Calculated properties

Crystal	Symmetry	Method	Computed Eg [eV]	observed
Cs1 S4 Sb1 Sn2	R-3m	r²SCAN+rVV10	0.32	-
SrLaCd2Ge2	P-3m1	r2SCAN	0.00	-
I2 Pb1	C2/m	HSE06	2.73	I2 Pb1 (hexagonal, P-3m1): band gap = 2.32 eV (298 K)
Ag2 Na4 Se3	Immm	HSE06	2.36	-
Cl1 Sb1	P2₁/m	HSE06	0.00	-
SnNb2O6	C2/c	r²SCAN+rVV10	1.88	band gap = 2.4 eV
Na3CoH6	R-3	HSE06	4.44	-
Hg2 Mo1 O4	P2/c	r2SCAN	2.40	-